DFT results

formula	symmetry	case	functional	remark	result	observed
Si2 Ta1 Ti1	Pmmm, no. 47	-	SCAN	-	theoretical band gap E_g 0.00 eV	-
Ba1 Co2 O5 Sc1	P4/nmm, no. 129	-	PBE+U	-	enthalpy of formation -2.35 eV per atom	-
O2 Sn1	P3221, no. 154	-	DFT (PBE)	-	total-energy difference E − E_P6222 -71.42 meV/atom	-
ordered Ge0.75Si0.25	P-4m2, no. 115	uniaxial strain ∥ [100]: -1.5%	DFT (PBE)	-	energy relative to the unstrained structure 2.136 meV/atom; stress along the uniaxial loading direction (positive for tension) -1.984 GPa	-
SmNd2CoSi2	Pnma	-	DFT (PBE)	-	lattice parameter a 11.78 angstrom; unit cell dimension b 4.170 angstrom; lattice parameter c 11.49 angstrom	-
TiVO4	Cmmm	on the lattice of TiNbO4	DFT (PBEsol)	-	mean nearest-neighbor separation 1.952 angstrom; mean V-site bond distance (CN = 6) 1.971 angstrom	-
LiNO3	R-3c	-	DFT-LDA	-	Hill-averaged shear modulus G_H 36.62 GPa; VRH Young's modulus 90.52 GPa; C11 131.4 GPa; C12 36.66 GPa; C13 24.77 GPa	-
NaCl-type SnS	-	-	MACE-MPA-0 (machine-learned potential)	-	mean atomic volume 25.1 Å3/atom	volume 24.39 Å³/atom (diffraction)
Pb2 Rh3 Se2	R-3m, no. 166	-	SevenNet-l3i5 (machine-learned potential)	-	mean atomic volume 20.7 Å3/atom	-
C4 Nb1 W3	Imm2, no. 44	-	DFT (PBE)	-	longest C–X distance (X = first-shell neighbor) 2.260 angstrom	-
Ba2 Ca1 Nb3 O9	Cmmm, no. 65	uniaxial strain ∥ [100]: +1%	DFT (PBE)	-	electronic density of states near the Fermi level (within about 0.4 eV) 0.236 states/eV per atom	-
O6 Se1 W1	P4cc, no. 103	-	PET-OMAD-S (machine-learned potential)	-	largest normal-mode wavenumber at the simulation cell's Brillouin-zone center 1011 cm⁻¹	-
In1 N6 Sc4 Y1	Cm, no. 8	-	DFT (r2SCAN)	-	theoretical min. direct gap 0.968 eV	-
Al3 As5 Ga3 P1	P3m1, no. 156	-	PET-OMat-S+D3(BJ) (machine-learned potential)	without LO-TO splitting	highest phonon wavenumber at q = 0 (without LO–TO splitting) 437 cm⁻¹	-
Ag3 In1	P-6m2, no. 187	-	PET-OMAD-S (machine-learned potential)	-	Hill-averaged shear modulus G_H 30.14 GPa; VRH Young's modulus 81.26 GPa; C11 124.8 GPa; C12 71.29 GPa; C13 67.21 GPa; C33 141.6 GPa	Ag3 In1 (alloy, P63/mmc): Young's modulus 82.3 GPa (303 K, nanoindentation)
Cd5ZnO6	P-3m1	at 20 GPa	MACE-MPA-0+D3(BJ) (machine-learned potential)	-	mean atomic volume 11.4 Å3/atom	-